We ran MACE-MPA-0 (machine-learned potential) on WGeSi (I4mm, tetragonal) and found that its C44 is 140.4 GPa.
We ran GGA-PBEsol on a Ta<sub>3</sub>V<sub>2</sub>C<sub>5</sub>(001) slab (Immm, orthorhombic) (7.7 Å thick film) and found that its work function φ is 4.21 eV.
We ran GGA-PBE on PtCdPb (P4/nmm, tetragonal) and found that its C44 is 11.64 GPa.
When ordered Sn<sub>0.5</sub>Ge<sub>0.25</sub>Si<sub>0.25</sub> (P3m1, trigonal) is calculated with PBEsol+D3(BJ), the density of states within about 0.4 eV of the Fermi energy is 0.148 states/eV per atom.
When face-centered cubic Pa is calculated with r²SCAN, the density of states within about 0.4 eV of the Fermi energy is 1.702 states/eV per atom.
When a zinc blende AlN(110) slab (13.9 Å thick film) is calculated with GGA-PBE, the specific surface energy is 2.22 J m-2.
We ran GGA-PBE on an AgCdSb(110) slab (F-43m, cubic) (4.6 Å thick film) (remark: doubtful: it includes the strain energy of another functional's geometry) and found that its specific surface energy is 0.44 J m-2.
When CaZnC2O6 (R-3) is calculated with MACE-MPA-0 (machine-learned potential), the volume is 11.2 A^3/atom.
We ran GGA-PBE on the (010) surface of TaWO4 (Cmmm) (7.1 Å film) and found that its ⟨d<sub>NN</sub>⟩ is 1.972 Å, its geometric slab thickness excluding atomic radii is 6.995 Å and its minimum distance between any two atoms is 1.886 Å.
We ran GGA-PBEsol on Pd<sub>2</sub>Si (I4/mmm, tetragonal) ((001) biaxial strain, ε<sub>∥</sub> = +1.5%) and found that its density of states within about 0.4 eV of the Fermi energy is 0.419 states/eV per atom.
When the (0001) surface of hexagonal Na3Sb (P63/mmc) (14.3 Å film) is calculated with r²SCAN, the specific surface energy is 0.30 J m-2.
We ran GGA-PBE on the point defect Bi<sub>Te</sub> (site 4 of 5) in Zr<sub>3</sub>STe<sub>5</sub> (P3m1, trigonal) (site fraction 1/20) and found that its density of states within about 0.4 eV of the Fermi energy is 0.358 states/eV per atom.
When the (010) surface of Nb2S5 (Pmmn) (15.1 Å film) is calculated with r²SCAN (remark: doubtful: it includes the strain energy of another functional's geometry), the specific surface energy is 0.40 J m-2.
We ran GGA-PBEsol on the point defect Va<sub>Ac</sub><sup>×</sup> in Ac<sub>3</sub>In (P6<sub>3</sub>/mmc, hexagonal) (24-atom supercell) and found that its density of states within about 0.4 eV of the Fermi energy is 1.140 states/eV per atom.
We ran r2SCAN+SOC on Si5CSn4 (P1) and found that its volume is 22.7 A^3/atom.
When YInGa<sub>4</sub>Al<sub>2</sub>N<sub>8</sub> (Cm, monoclinic) is calculated with HSE06@PBE (remark: doubtful: the step to a band edge, which was taken from another method's bands, may not hold here), the theoretical E<sub>gap</sub> is 2.78 eV.
We ran GGA-PBEsol on InAlO<sub>3</sub> (C2/m, monoclinic) and found that its average distance between In and its 6 nearest neighbours is 2.175 Å.
We ran PET-OMat-S (machine-learned potential) on the point defect Zn<sub>Ni</sub> in C15 LaNi<sub>2</sub> (Fd-3m, cubic) (site fraction 1/16) and found that its energy of substitution is 0.23 eV.
We ran AM05 on Mn<sub>6</sub>AlGaC<sub>2</sub> (Fm-3m, cubic) and found that its net spin moment is 0.81 μB/atom.
When Pb<sub>2</sub>ZrTiO<sub>6</sub> (P4/mmm, tetragonal) is calculated with GGA-PBEsol (remark: doubtful), the electron effective mass is 0.27 m₀.
When the point defect Ni<sub>Zn</sub> (site 2 of 2) in MgCd<sub>3</sub>Zn<sub>4</sub>O<sub>8</sub> (P3m1, trigonal) (dopant: Ni, 12.5%) is calculated with GGA-PBEsol, the unit-cell parameter a is 6.721 Å, the c is 5.462 Å, the average distance from the dopant site to its 4 nearest neighbors is 1.949 Å and the ΔV<sub>atom</sub>/V<sub>atom</sub> is -0.306 %.
We ran GGA-PBE on the point defect Va<sub>Mo</sub><sup>×</sup> in ordered W<sub>0.75</sub>Mo<sub>0.25</sub> (Cmmm, orthorhombic) (36-atom cell, W-rich growth conditions) and found that its formation energy is 3.20 eV.
We ran PET-OMat-S (machine-learned potential) on ordered Sn<sub>0.2</sub>Si<sub>0.8</sub>C (P3m1, trigonal) and found that its formation energy is 0.06 eV per atom.
Experimentally, YHg (Pm-3m) has a volume of 24.92 Å³/atom (diffraction). When YHg (Pm-3m) is calculated with GGA-PBE, the volume is 25.9 A^3/atom.